First-principles data

1. PtHg2Zn3 (space group P4/mmm): DFT-LDA (remark: doubtful: it relaxed to a cell whose proportions differ from the given one's by over 8%; without LO-TO splitting) maximum zone-center phonon frequency (no LO-TO splitting) 198 cm⁻¹
2. BiSeBr (space group P63mc), +2.25% biaxial strain in the (0001) plane: r2SCAN+D3(BJ) (remark: without LO-TO splitting) maximum zone-center phonon frequency (no LO-TO splitting) 181 cm⁻¹ [expt.: BiSeBr (Pnma): highest zone-centre phonon = 180 cm⁻¹ (film, Raman)]
3. CaSc2Ir3 (space group P4/mmm): PET-OMat-S (machine-learned potential) (remark: without LO-TO splitting) maximum zone-center phonon frequency (no LO-TO splitting) 310 cm⁻¹
4. GaAl2P3 (space group Imm2): DFT (r2SCAN) (remark: without LO-TO splitting) maximum zone-center phonon frequency (no LO-TO splitting) 447 cm⁻¹